Simulation summary

## trigonal V2BaF6(10-11) surface [P-31m], 14.3 Å film
HISS results
remark: not the ground state
computed band gap Eg: 3.70 eV

## RhTeBr, sheet
r²SCAN results
computed largest spacing between adjacent energy levels near the Fermi level: 1.305 eV
computed electronic gap between occupied and empty levels: 1.305 eV

## trigonal AlCoRh2(11-20) surface [P3m1], 8.0 Å film
PBEsol results
electronic density of states near the Fermi level (within about 0.2 eV): 1.229 states/eV per atom
spin polarization near EF: -13.96 %
largest on-site spin moment: 1.484 μ_B

## monoclinic CoFe3Mn(010) surface [Cm], 3.9 Å film
PBEsol results
surface formation energy: 2.87 J m⁻²

## rhombohedral TaLaBa2O6 [R-3], lanthanum-site potassium (K_La), 1 in 4
PET-OMat-S (machine-learned potential) results
substitution energy: 8.10 eV

## monoclinic Ga2In5AsSb6 [Cm], gallium-site lead (Pb_Ga) (next to 1 As and 3 Sb), 1 in 6
r2SCAN+rVV10 results
computed electronic gap between occupied and empty levels: 0.000 eV

## YScAgCu [P4mm], (110) surface, 7.2 Å film
vdW-DF-cx results
computed band gap Eg: 0.00 eV

## trigonal InBaLiCl6(11-20) surface [P312], 13.1 Å film
PBEsol results
CBM depth below vacuum: 4.22 eV

## monoclinic TiCu4GeSe6 [Cm]
SevenNet-0 (machine-learned potential) results
ΔHf: -0.41 eV/atom

## monoclinic Mo2Se3Te [Pm], sheet, 1 layer
HSEsol results
computed band gap Eg: 0.27 eV
experiment: Mo2Se3Te (alloy, P63/mmc): optical gap = 1.42 eV (1 layer, photoluminescence peak)

## tetragonal Cd2Cs2Br5Cl [I4/mmm]
LDA results
remark: doubtful: it includes the strain energy of another functional's geometry
ΔHf: -1.51 eV/atom

## tetragonal CuAg3(110) surface [P4/mmm], 6.0 Å film
PBEsol results
work function Φ: 4.47 eV

## AgZn7Ga4 [P-3m1], Li substituting for Ag, 1 in 4
r2SCAN+SOC results
substitution energy: -0.42 eV

## Rh8W, (110) film, about 11 Å thick ({100} on the underlying cubic axes), with Pt for the outermost Rh
r²SCAN results
work function Φ: 5.26 eV

## MgTaIr2 [P4/mmm]
vdW-DF3-opt1 results
remark: doubtful: it includes the strain energy of another functional's geometry
ΔHf: -0.56 eV/atom

## Pd2AuTe6 [P-31m]
r²SCAN results
atomic volume: 25.3 Å³/atom

## tetragonal CuRh9Ti2 [P4/mmm], neutral rhodium monovacancy (V_Rh) (site 1 of 4), 48-atom cell
HSE06 results
electronic density of states near the Fermi level (within about 0.4 eV): 0.587 states/eV per atom

## tetragonal Al5Ni(110) surface [P4/mmm], 9.9 Å film
EAM (force field) results
surface formation energy: 1.18 J m⁻²

## monoclinic TlCsTeSe2 [C2/m]
MACE-MPA-0+D3(BJ) (machine-learned potential) results
remark: without LO-TO splitting
highest-frequency Γ mode without LO–TO splitting: 171 cm⁻¹

## monoclinic La4MgCaSe6 [P2/m]
r²SCAN results
theoretical density: 5.627 g cm⁻³
average distance from each atom to its closest neighbor: 2.917 Å
lattice parameter a: 7.314 Å
lattice constant b: 4.207 Å
lattice parameter c: 10.49 Å
conventional unit-cell parameter β: 90.02 deg

## monoclinic Mo3Ti4(110) surface [C2/m], 8.0 Å film
LDA results
work function Φ: 3.54 eV

## SrMoF6 [I4/m], (110) surface, 13.0 Å film
PBEsol results
surface formation energy: 0.23 J m⁻²

## orthorhombic MoVTi4 [Amm2]
PBEsol results
atomic volume: 15.5 Å³/atom

## tetragonal Mo3W5 [P4/mmm], neutral tungsten monovacancy (V_W) (site 1 of 3), 32-atom cell, Mo-rich
r2SCAN+rVV10 results
E_form: 3.51 eV